Computed values

| Compound | Space group | Case | Functional | Remark | Result | experiment |
|---|---|---|---|---|---|---|
| PbCdI4 | I41/a | - | r2SCAN+rVV10 | - | shear modulus 6 GPa; Young's modulus 16 GPa | - |
| NaCa6MnW8O32 | P1 | - | r2SCAN+U+rVV10 | the magnetic order is undecided | net moment 0.08 μB/atom | - |
| indium nitride | R3m | - | r2SCAN+rVV10 | - | volume 15.5 Å³/atom | InN (P63mc): volume = 15.39 Å³/atom (diffraction) |
| Tl8Ge5O14 | R-3c | carriers: electrons | HSE06 with spin-orbit coupling where it matters, at 300 K | - | density-of-states mass of the electrons in HSE06 1.96 mₑ | - |